We ran revPBE on tetragonal rutile stannic oxide (remark: without LO-TO splitting) and found that its highest Γ-point phonon frequency is 676 cm-1. Experiment gives it a highest zone-centre phonon of 779.5 cm⁻¹ (rutile, powder, 80 K, Raman spectroscopy).
When zinc-blende AlAs (F-43m) (+0.8% biaxial strain in the (110) plane) is calculated with DFT (PBE), the volume per atom is 23.9 A^3/atom. Measurements on unstrained AlAs (F-43m) find a volume of 22.67 Å³/atom (diffraction).
We ran MACE-MPA-0 (machine-learned potential) on Ge₃Ni₂Pt₂Si (No. 6) ([001] axis strained uniaxially by +0.5%) and found that its volume per atom is 15.0 A^3/atom.
When Al₃CuLa (No. 107) (with the lattice vectors of LaAuAl₃) is calculated with DFT (PBE), the average nearest-neighbor distance is 2.666 angstrom and the ⟨dNN⟩ (Cu site, 5-fold coordination) is 2.527 angstrom.
When cubic perovskite barium bismuthate is calculated with DFT (LDA), the density of electronic states g(E) within roughly 0.2 eV on either side of the Fermi level is 0.162 states/eV per atom.
When AuCNS (No. 186) is calculated with DFT (PBE), the electron effective mass m* is 0.49 mₑ.
When PbZrO3 (I4/m) (on the lattice of PbTiO3) is calculated with DFT (PBEsol), the directionally averaged hole effective mass (harmonic mean) is 1.240 mₑ.
We ran GW (G₀W₀@PBEsol) on AsGa₂P (No. 115) (+0.75% [110]/[001] shear strain) and found that its calculated band-gap energy is 1.49 eV. As measured, unstrained GaP0.5As0.5 (alloy, F-43m) has a band gap of 2.05 eV.